Simulation summary

cubic K2SeBr6 (potassium hexabromoselenate(IV)) (space group Fm-3m), uniaxial strain ε = -2% along [110] | DFT-LDA | average volume per atom: 28 A^3/atom [observed: unstrained K2SeBr6 (Fm-3m): volume = 30.91 Å³/atom (diffraction)]
Ru4SbP (space group P4mm) | GGA-PBEsol | average volume per atom: 15 A^3/atom
HgZn2PBi (space group P4mm) | PBE+D3(BJ) | average volume per atom: 24 A^3/atom
rock-salt cadmium(II) selenide | DFT-LDA | average volume per atom: 22 A^3/atom [observed: CdSe (P63mc): volume = 28.05 Å³/atom (diffraction)]
Zn4SeS3 (space group P-43m), at 10 GPa | Stillinger-Weber (force field) | average volume per atom: 19 A^3/atom
HfSnS2Se2 (space group P3m1), -3% biaxial strain in the (0001) plane | PBE+D3(BJ) | average volume per atom: 23 A^3/atom
hexagonal C1 Ge2 Sn1 (space group P-6m2) | PW91 | average volume per atom: 21 A^3/atom
ilmenite-type zinc tin trioxide (space group R-3), +1% equibiaxial strain in (0001) | PET-OMat-S (machine-learned potential) | average volume per atom: 12 A^3/atom
tetragonal O6 Pb1 Sc2 Sn1 (space group P4/mmm) | GGA-PBE | average volume per atom: 14 A^3/atom
tetragonal As1 Ga1 Pd5 (space group P4/mmm), uniaxial strain ε = -0.5% along [110] | GGA-PBEsol | average volume per atom: 15 A^3/atom
trigonal Mo2 Re1 S8 W1 (space group P3m1) | PBE+D3(BJ) | average volume per atom: 17 A^3/atom
2H-tungsten(IV) selenide, uniaxial strain ε = -2.4% along [0001] | PBE+D3(BJ) | average volume per atom: 19 A^3/atom [observed: unstrained WSe2 (P63/mmc): volume = 20.26 Å³/atom (diffraction)]